Simulation summary

Task: estimate the WC result for SnBaSb2O8 [No. 164] (remark: doubtful).
Answer: hole mass (harmonic mean over directions) 4.981 m_e

Task: estimate the PBEsol+D3 result for La4Ba2S7O [No. 160] (remark: doubtful: it includes the strain energy of another functional's geometry).
Answer: formation energy -2.3 eV per atom

Task: estimate the PBEsol result for Ag2MgSiSe4 [No. 121] (under uniaxial strain of -1.5% in the [001] direction).
Answer: lowest optical phonon at the zone centre (negative if imaginary) 32.18 cm⁻¹

Q: What does r2SCAN give for Bi2Zn3Ca3SbH3 [No. 146]?
A: The static dielectric constant is 24.

Task: estimate the HSE06+D3 result for γ′-GaSe [R-3m].
Answer: volume 25 Å³ per atom
As measured, GaSe (P63/mmc) has a volume of 24.24 Å³/atom (diffraction).

Task: estimate the MACE-MPA-0 (machine-learned potential) result for Cr4Al [C2/m].
Answer: volume 12 Å³ per atom

Q: What does PET-OMat-S (machine-learned potential) give for Ag2La2SbP [No. 187]?
A: The shear modulus (Hill average) is 29.41 GPa, the Young's modulus (Hill average) is 77.18 GPa, the Poisson's ratio (Hill average) is 0.312, the longitudinal speed of sound in a polycrystal is 3.864 km/s, the transverse speed of sound in a polycrystal is 2.021 km/s and the elastic Debye temperature is 230.7 K.

Task: estimate the PET-OMat-S (machine-learned potential) result for Sc2S3 [No. 11].
Answer: volume 22 Å³ per atom